First-principles data

compound & space group & system & theory & remark & result & experiment \\
\hline
ZnPd$_2$Li & #225 & - & GGA-PBE & - & volume 13.9 Å³/atom & - \\
Ge2Si5C5 & Cm & at 12 GPa & revPBE+D3(BJ) & doubtful: the cells may differ in a second way, such as a distortion that only some of them made, so their differences needn't come from the stated change & density of states within about 0.4 eV of the Fermi level 0.256 states/eV per atom & - \\
GeZrO3 & Amm2 & - & MS2 & - & calculated band gap 2.57 eV & - \\
TiWO$_4$ & #65 & +2.25% uniaxial deformation along [001], cell otherwise fixed & DFT-LDA & - & density of states at the Fermi level 0.579 states/eV per atom; uniaxial stress, positive in tension 9.114 GPa & - \\
Ga3AsP2O12 & C2 & +0.8% biaxial strain in the (100) plane & GGA-PBEsol & - & static dielectric constant 6.1 & - \\
SiGe & #164 & -1.5% uniaxial strain parallel to [0001] & DFT-LDA & - & electron effective mass 0.25 m_e & - \\
MoCrC & #119 & - & PET-OMat-S (machine-learned potential) & without LO-TO splitting & highest zone-center phonon 782 cm-1 & - \\
rutile SnO$_2$ & - & - & GGA-PBE & - & bulk modulus 171 GPa & bulk modulus = 205 GPa \\
t-NbLaO$_4$ & - & (001)-plane biaxial strain: +3% & GGA-PBEsol & - & strain normal to the (001) plane -2.422 % & - \\
PbAuNd & #164 & - & SevenNet-0 (machine-learned potential) & - & volume 28.4 Å³/atom & - \\
NbW2Al & Fm-3m & - & LAK & - & calculated band gap 0.00 eV & - \\
MgO & Fm-3m & - & GGA-PBE & - & volume 9.6 Å³/atom & volume = 9.35 Å³/atom (300 K, diffraction) \\
Zn$_3$Cd$_5$S$_4$Se$_4$ & #8 & - & Stillinger-Weber (force field) & - & volume 24.2 Å³/atom & - \\
Hf2TiS3Se3 & Cm & -1.5% biaxial strain in the (001) plane & r2SCAN+D3(BJ) & - & lattice constant a 18.53 Å; lattice constant b 3.566 Å; lattice constant c 6.034 Å; density 6.149 g/cm³; mean distance to the nearest neighbour 2.511 Å; shortest distance from Hf to its first shell of neighbours 2.509 Å & - \\
Sn$_2$Cs$_2$Cl$_3$Br$_3$ & #25 & (001) in-plane biaxial strain of +2.4%, no out-of-plane cell relaxation & MS2 & - & electron effective mass 0.25 m_e & - \\
ZrHfSiGeTe$_8$ & - & nanosheet, uniaxial ε = +1% along the shortest lattice translation & GGA-PBE & - & electron effective mass 0.43 m_e & - \\